DFT results

Ti18Al5Sn7N9 (P1)
functional: r2SCAN
average volume per atom: 14 Å³/atom

Ni23Ge6Se4 (C222)
functional: r2SCAN
average volume per atom: 13 Å³/atom

NaSc7N7 (P4/mmm)
functional: PBEsol
average volume per atom: 12 Å³/atom

tantalum ditelluride (TaTe2) (P-3), spin-unpolarized
functional: r2SCAN+rVV10
average volume per atom: 27 Å³/atom
measured: TaTe2 (C2/m): volume = 26.32 Å³/atom (diffraction)